First-principles data

We ran r2SCAN on LaYGa2O6 [P4/mmm] (remark: doubtful) and found that its harmonic mean of the directional hole effective masses is 1.682 m0.
We ran PBEsol on cubic lanthanum hexaboride (LaB6) [Pm-3m, cubic] and found that its N(E) within ~0.2 eV of EF is 0.127 states/eV per atom, its GH is 132.0 GPa, its modulus of elasticity (Hill average) is 318.5 GPa, its elastic stiffness constant C11 is 489.9 GPa, its elastic stiffness constant C12 is 26.25 GPa and its elastic stiffness constant C44 is 88.88 GPa. In the lab, it shows a Young's modulus of 400 GPa, a C11 of 474 GPa (single crystal, 200 K, ultrasonic), a C12 of 18.2 GPa (single crystal, 300 K, sound velocity) and a C44 of 84 GPa (single crystal, 200 K, ultrasonic).
We ran WC on a sheet of molybdic anhydride (MoO3) (in-plane strain: +1%, biaxial) and found that its electron affinity is 6.69 eV.
We ran PBEsol on Li2SrNb2O7 [I4/mmm] (-1.5% biaxial strain in the (001) plane) and found that its a is 3.888 Å, its c lattice constant is 18.38 Å, its mass density is 4.774 g/cc, its mean NN distance is 2.019 Å, its minimum distance from Sr to its nearest neighbors is 2.718 Å and its first-shell Sr bond distance (max.) is 2.749 Å. In the lab, unstrained Li2SrNb2O7 (I4/mmm) shows a = 3.958, c = 18.011 Å (diffraction).
We ran PBE on SnSiO4 [P-421m] (+0.75% biaxial strain in the (001) plane) and found that its out-of-plane strain ε⊥ for the (001) orientation is -0.409 %.
When a sheet of Ga3As3H2 is calculated with r2SCAN (remark: doubtful), the ionization potential is 3.78 eV.
When rhombohedral Zr3Sn3N8 [R3, rhombohedral] is calculated with PBE (remark: doubtful), the harmonic mean of the directional hole effective masses is 2.706 m0.
When trigonal Co2RuSi6 [P-3m1, trigonal] is calculated with PBEsol, the N(E) within ~0.2 eV of EF is 0.356 states/eV per atom.
When ScTlMo2O8 [P-3m1] (+2.4% uniaxial strain along [0001]) is calculated with PET-OMat-S (machine-learned potential), the V/N is 19.4 Å³/atom.
We ran r2SCAN+rVV10 on osarsite (OsAsS) [P21/c, monoclinic] and found that its V/N is 16.3 Å³/atom.
We ran r2SCAN on monoclinic ordered Hf0.75Zr0.25O2 [P2/m, monoclinic] and found that its heat of formation is -3.85 eV per atom.
When hexagonal La2BiInO6 [P-6m2, hexagonal] is calculated with HSE06@PBE, the computed band gap Eg is 2.10 eV.